{"compound": "BeAu2SiSe4", "space_group": "I-4, No. 82", "method": "HSE06", "calculated minimum direct band gap [eV]": 1.32}
{"compound": "RbPbAt3", "space_group": "R3c", "method": "HSE06", "calculated minimum direct band gap [eV]": 2.05}
{"compound": "W4FeB4", "space_group": "C2/m, No. 12", "method": "r2SCAN", "ρ [g/cm3]": 14.90, "E_compound − E_competing phases [meV/atom]": 9, "cohesive energy E_c [eV atom⁻¹]": 7.18, "density of states at the Fermi level [per eV per atom]": 0.39}
{"compound": "TiCu7", "space_group": "Fm-3m", "method": "r2SCAN", "cell volume per atom [A^3/atom]": 12.2}
{"compound": "shcherbinaite (V2O5)", "method": "r²SCAN+U+rVV10", "E_f [eV atom⁻¹]": -2.26, "observed": "formation enthalpy -373 kcal/mol (298 K)"}
{"compound": "SrTm5MgS8", "space_group": "Immm, No. 71", "method": "r2SCAN", "remark": "4f levels left out", "calculated bandgap [eV]": 0.00}
{"compound": "Y2NH2", "space_group": "P-3m1, No. 164", "method": "r²SCAN+D4", "E_f [eV atom⁻¹]": -1.31}
{"compound": "LiMg2GeO3N", "space_group": "Pmn21, No. 31", "method": "HSE06", "cell volume per atom [A^3/atom]": 11.7}
{"compound": "MgBe2S3", "space_group": "R3m", "method": "r²SCAN+rVV10", "calculated bandgap [eV]": 3.08}
{"compound": "MoSe2", "space_group": "P63/mmc, No. 194", "method": "HSE06+D3", "position of the strongest Raman peak (HSE06) [cm-1]": 264, "HSE06 differential Raman cross section per unit volume of the most intense peak above 50 cm⁻¹ [10⁻⁹ per cm and steradian]": 6840.0, "total Raman scattering efficiency above 50 cm⁻¹ (HSE06, LO modes excluded) [10⁻⁹ per cm and steradian]": 8414.0, "area of the dominant Raman line normalised to that of the whole spectrum, from the HSE06 hybrid functional [%]": 81, "maximum phonon frequency ω_max at Γ (HSE06, no NAC) [cm-1]": 379, "observed": "MoSe2 (bilayer, P63/mmc): highest zone-centre phonon 354 cm⁻¹ (few layers, 2 layers, 4 K, near-resonant Raman)"}
{"compound": "Th2ScH6", "space_group": "Immm, No. 71", "method": "r2SCAN", "E_f [eV atom⁻¹]": -0.60}
{"compound": "In2Ga3O6N", "space_group": "P63mc, No. 186", "method": "r2SCAN", "total magnetic moment per atom [Bohr magnetons per atom]": 0.00}
{"compound": "h-HfRuP", "system": "spin-orbit: if heavy", "method": "Eliashberg theory (on r²SCAN's linear response, with PBEsol's spin-orbit correction)", "clean-limit coherence length (r2SCAN, with any SOC correction) [nm]": 7, "r2SCAN Fermi-surface spread of the superconducting gap Δ_k, including any spin-orbit correction [%]": 29, "product λ⟨ω²⟩ of EPC constant and mean square phonon frequency in r2SCAN, with any SOC correction [meV²]": 484}
{"compound": "TlTe", "space_group": "Fm-3m, No. 225", "method": "r2SCAN", "shear modulus of elasticity [GPa]": 6, "Young's modulus E [GPa]": 17}
{"compound": "HgWS2", "space_group": "R3m, No. 160", "method": "r²SCAN+rVV10", "E_f [eV atom⁻¹]": -0.66}
{"compound": "Sr4Si4C3", "space_group": "P21, No. 4", "method": "r2SCAN", "E_f [eV atom⁻¹]": -0.21}